Calculated properties

[PET-MAD-S 1.6 (machine-learned potential)] tetragonal SiGeO4 (I-4), 3/3 superlattice: average volume per atom = 15 Å^3/atom
[rev-vdW-DF2] monoclinic GaBiSe (C2/m): average volume per atom = 29 Å^3/atom
[MACE-MPA-0 (machine-learned potential)] hexagonal MnCdSe2 (P-6m2), 4/4 superlattice (remark: not the ground state): average volume per atom = 22 Å^3/atom
[SCAN] trigonal Hg3ZnS2Te2 (P3m1): average volume per atom = 28 Å^3/atom
[rev-vdW-DF2] trigonal WMoP2Br2 (P3m1): average volume per atom = 19 Å^3/atom
[Stillinger-Weber (force field)] zincblende CdSe: average volume per atom = 28 Å^3/atom [observed: CdSe (P63mc): volume 28.05 Å³/atom (diffraction)]
[r2SCAN] MoWFe2Pt4 (P4/mmm), 2 + 2 superlattice: average volume per atom = 15 Å^3/atom
[MACE-MPA-0 (machine-learned potential)] monoclinic Co8FeAg (P2/c), 2/2 superlattice: average volume per atom = 12 Å^3/atom
[EAM (force field)] Ta3W3Au2 (R32), 1 + 1 superlattice: average volume per atom = 18 Å^3/atom
[r2SCAN] monoclinic Ni2BC (C2/m), 2/2 superlattice: average volume per atom = 8 Å^3/atom
[PBEsol] Mn2CoSn (F-43m) (remark: doubtful): average volume per atom = 13 Å^3/atom
[HSE06] Ba2H2O2BrCl (P3m1), 1 + 1 superlattice: average volume per atom = 23 Å^3/atom